Simulation summary

La<sub>2</sub>Y<sub>2</sub>Al<sub>2</sub>O<sub>9</sub> in P3m1 by HSEsol => calculated lowest direct bandgap 3.313 eV
PbFe2TiO6 in R3 by DFT-PBEsol => density 6.867 g/cm3, mean distance to the closest neighbouring atom 1.982 Å, unit cell dimension a 5.256 Å, c 14.03 Å, average distance from the Pb site to its 9 nearest neighbors 2.662 Å
Lu2ZnS4 in Fd-3m by DFT-PBE => minimum optical phonon frequency ω<sub>min</sub> at the Γ point (imaginary modes negative) 49.26 cm⁻¹, linear birefringence (e-ray index minus o-ray index) 0.000
VSnS4 in Cmmm, at 1.5 GPa by DFT-PBE => mean density of states in a window of roughly ±0.2 eV centred on E<sub>F</sub> 0.363 states/eV per atom, spin polarization P close to the Fermi level 64.92 %, largest local magnetic moment (spin contribution) 1.156 μ_B
westerveldite (iron arsenide), under 5 GPa pressure by DFT-r2SCAN (remark: doubtful) => mean density of states in a window of roughly ±0.2 eV centred on E<sub>F</sub> 0.086 states/eV per atom
BTaO<sub>4</sub> in I4<sub>1</sub>/amd by DFT-PBEsol => unit cell dimension a 6.221 Å, c 5.491 Å, density 7.993 g/cm3, mean distance to the closest neighbouring atom 1.567 Å; vs measured: a = 6.213, c = 5.486 Å (zircon type), density 7.86 g/cm³ (behierite)
PdPt<sub>3</sub>Ge<sub>2</sub>Si<sub>2</sub> in Pm, (001) biaxial strain, ε = -1.2% by DFT-PBE => mean density of states in a window of roughly ±0.2 eV centred on E<sub>F</sub> 0.273 states/eV per atom, strain energy per atom 3.262 meV atom⁻¹, half-trace of the in-plane stress tensor (compression negative) -2.611 GPa
sphalerite (zinc sulfide), uniaxial strain ε = +1.6% along [001] by PET-OMAD-S (machine-learned potential) (remark: without LO-TO splitting) => highest Γ-point phonon frequency 278 cm⁻¹; vs measured: unstrained ZnS (F-43m): highest zone-centre phonon 276.9 cm⁻¹ (inelastic neutron scattering at room temperature)
zinc-blende ZnSe in F-43m by SevenNet-l3i5 (machine-learned potential) (remark: without LO-TO splitting) => highest Γ-point phonon frequency 186 cm⁻¹; vs measured: highest zone-centre phonon 205 cm⁻¹ (zinc blende, powder, 300 K, Raman scattering)
In2AlAs3 in P3m1, -2.4% uniaxial strain along [11-20] by r²SCAN+D4 => calculated lowest direct bandgap 0.645 eV
Zn4TeSe3 in P-43m by DFT-PBE => calculated energy gap 1.1 eV
InGa<sub>5</sub>N<sub>2</sub>As<sub>4</sub> in Pm by DFT-PBE => E<sub>form</sub> -0.1 eV/atom